First-principles data

With DFT-r2SCAN, we obtain for gamma-TaNO (-0.8% biaxial strain in the (100) plane) a cell volume per atom of 13.4 Å3/atom. Experiment gives unstrained TaNO (C2/m) a volume of 13.51 Å³/atom (diffraction).
Calculations on C26H10F2N4S2 [P-1, triclinic] (at 4 GPa) with LAK yield a computed band-gap energy of 0.53 eV.
Calculations on WIr2Co [Ama2, orthorhombic] with DFT-PBEsol yield a bulk modulus K of 353 GPa.
With PET-OMat-S+D3(BJ) (machine-learned potential), we obtain for CaMnF6 [R-3, rhombohedral] a cell volume per atom of 14.5 Å3/atom.
With DFT-PBEsol, we obtain for Ag2GeS3 [Cc, monoclinic] a ΔE_f of -0.23 eV atom⁻¹. Experimentally, Ag2GeS3 (Cmc21) has a formation enthalpy of -198 kJ/mol (298 K, EMF).
Calculations on ZnS [P3m1, trigonal] with DFT-HSE06 yield a computed minimum direct band gap of 3.280 eV. In experiments on ZnS (β, F-43m), the band gap is 3.6 eV (0 K).
With DFT-r2SCAN, we obtain for PtPd2Zn6 [C2/m] a cell volume per atom of 14.0 Å3/atom.
Calculations on GeSiO4 [I4_1md, tetragonal] (-3% biaxial strain in the (001) plane) with DFT-PBEsol yield a strain energy per atom of 23.05 meV/atom and a mean in-plane stress σ_∥ (positive = tensile) of -15.16 GPa.